Computed values

crystal & symmetry & system & theory & remark & result & measured \\
\hline
Sc4SeN3 & Pm-3m & - & r2SCAN & doubtful: it includes the strain energy of another functional's geometry & enthalpy of mixing ΔH$_{mix}$ from the Fm$\bar{3}$m end members ScSe and ScN 455.8 meV atom⁻¹ & - \\
TaNbB2 & P-6m2 & - & PBEsol & - & density of states N(E) averaged over approximately E$_{F}$ ± 0.2 eV 0.152 states/eV per atom; average electron speed at the Fermi level 4.761 10⁵ m/s; directionally averaged bare plasma frequency 2.658 eV; free-carrier plasma energy in the ab plane 2.141 eV; intraband plasma frequency ω$_{p}$ (E ∥ c) 3.468 eV; orientation-averaged ρλ product 39.01 10⁻¹⁶ Ω m² & - \\
zinc-blende HfC & - & - & PBEsol & - & G$_{Hill}$ 22.93 GPa; Young's modulus (Voigt–Reuss–Hill average) 65.73 GPa; elastic tensor component C$_{11}$ 170.1 GPa; elastic tensor component C$_{12}$ 160.6 GPa; elastic tensor component C$_{44}$ 55.65 GPa & HfC (Fm-3m): Young's modulus = 460 GPa; HfC (rock salt, Fm-3m): shear modulus = 179 GPa \\
hcp Os & - & - & revTPSS & - & density of states N(E) averaged over approximately E$_{F}$ ± 0.2 eV 0.580 states/eV per atom; average electron speed at the Fermi level 8.071 10⁵ m/s & - \\
rutile-type RhO$_{2}$ & - & - & PET-OMAD-S (machine-learned potential) & without LO-TO splitting & top zone-centre optical mode 729 cm^-1 & - \\
Hf$_{2}$ZrTiN$_{4}$ & P4mm & - & r2SCAN & - & formation energy per atom -1.9 eV atom⁻¹ & - \\
rock-salt LaTe & Fm$\bar{3}$m & (111) biaxial strain, ε = -4.5% & PBEsol & - & lattice constant a 6.360 Å; theoretical density 6.943 g/cm3; avg. NN distance r$_{NN}$ 3.180 Å; shortest La nearest-neighbour distance 3.180 Å; maximum distance from La to its first-shell neighbors 3.180 Å; perpendicular strain ε$_{⊥}$ along the (111) normal 7.088 % & unstrained LaTe (Fm-3m): a = 6.422 Å (diffraction); unstrained LaTe (cubic, Fm-3m): density = 6.68 g/cm³ (theoretical density) \\
half-Heusler LiZnAs & F-43m & - & PBEsol & - & V/N 17 Å^3/atom & - \\
Mg$_{2}$AgRh & Fm$\bar{3}$m & - & BLYP & - & density of states N(E) averaged over approximately E$_{F}$ ± 0.4 eV 0.403 states/eV per atom; enthalpy of mixing ΔH$_{mix}$ from the Pm$\bar{3}$m end members MgRh and MgAg -25.50 meV atom⁻¹ & - \\
YScAl$_{2}$N$_{4}$ & R$\bar{3}$m & - & PBEsol & - & calculated minimum direct band gap 1.487 eV & - \\
MgZnSe$_{2}$ & P3m1 & - & LDA+SOC & - & V/N 24 Å^3/atom & - \\
antifluorite Na$_{2}$Se & - & pressure: 1 GPa & PBEsol & doubtful & hole effective mass m$_{h}$* harmonically averaged over directions 0.727 m_0 & - \\